Calculated properties

PW91 gives rhombohedral MoRe [R-3m] a computed band gap of 0.00 eV. As measured, MoRe (phase not stated) has a band gap of 0 eV (a metal, no gap).

PBEsol0 predicts that rhombohedral Li2TiMoO6 [R-3] has a computed band gap of 3.66 eV.

HSE06@PBE predicts that an ultrathin sheet of HgTaSeS2 has a computed band gap of 2.42 eV.

HSE06@PBE gives beta-quartz silica (ε_biax = -3% in the (0001) plane, all other strains zero) a computed band gap of 7.61 eV. When unstrained SiO2 (phase not stated) is measured, the band gap is 9.0 eV (300 K).

PBE+D3 gives orthorhombic MgCd2Se3 [Immm] a computed band gap of 0.00 eV.

DFT (LDA) gives zinc blende ZnS [F-43m] ((111) biaxial strain, ε = +0.5%) a computed band gap of 2.34 eV. As measured, unstrained ZnS (β, F-43m) has a band gap of 3.6 eV (0 K).

SCAN gives WMo4As4P [Cm] (+2.4% biaxial strain in the (001) plane, other dimensions held) a computed band gap of 0.00 eV.

DFT-PBEsol predicts that rhombohedral CaFe4O8 [R-3m] has a computed band gap of 0.00 eV.

PBE+D3 gives zinc blende cadmium sulfide (uniaxially strained by +2% along [001], zero transverse strain) a computed band gap of 0.98 eV. Measurements on unstrained CdS (sphalerite, F-43m) find a band gap of 2.42 eV (298 K).

optB88-vdW predicts that tetragonal BaSrHf2O6 [P4/mmm] (pressurized to 4.5 GPa) has a computed band gap of 3.77 eV.

HSE06@PBE predicts that SrAl2ZrO6 [R32] has a computed band gap of 5.44 eV.

DFT-HSE06 gives orthorhombic W2MoSi6 [C222] ((001) biaxial strain, ε = +2.4%) a computed band gap of 0.32 eV.

HSE06@PBE predicts that YGaAlN3 [Imm2] has a computed band gap of 2.41 eV.

HSE03 predicts that TiSiO4 [F-43m] has a computed band gap of 5.44 eV.

r²SCANh gives hexagonal B2NP [P-6m2] a computed band gap of 0.00 eV.

PBE+D2 gives tetragonal germanium dioxide ((001) biaxial strain, ε = +3%) a computed band gap of 1.04 eV. Measurements on unstrained GeO2 (rutile, P42/mnm) find a band gap of 4.68 eV.

DFT-r2SCAN predicts that orthorhombic CdMgSSe [Pmm2] has a computed band gap of 2.17 eV.

PBE0 predicts that trigonal Al2AsSb [P3m1] has a computed band gap of 1.62 eV.

GW (G0W0@PBEsol) predicts that cubic In3AlP4 [P-43m] (ε_biax = +2.4% in the (001) plane, all other strains zero) has a computed band gap of 1.31 eV. As measured, In3AlP4 (alloy, P63mc) has a band gap of 2.05 eV (nanostructure, 300 K, cathodoluminescence).

DFT-PBE predicts that monoclinic Ga6AlP2As5 [Cm] (-1% axial strain in the [100] direction) has a computed band gap of 0.74 eV.

DFT-PBEsol predicts that orthorhombic CuGaSe2 (copper gallium diselenide) [Pmn2_1] ((100) biaxial strain, ε = +2%) has a computed band gap of 0.00 eV. In the lab, unstrained CuGaSe2 (chalcopyrite, I-42d) shows a band gap of 1.67 eV (direct).

HSE06@PBE predicts that ReO3-type tungsten trioxide ((001) biaxial strain, ε = -0.75%) has a computed band gap of 2.19 eV. In the lab, unstrained WO3 (monoclinic I (γ), P21/c) shows a band gap of 2.71 eV (quasi-cubic-like crystals, nearly equal {002}, {200}, {020} facets).

DFT-PBE gives tetragonal TaSi5Ge6 [P-4m2] (pressurized to 2 GPa) a computed band gap of 0.00 eV.

revPBE gives monoclinic HfPtS2Se2 [P2/m] a computed band gap of 0.24 eV.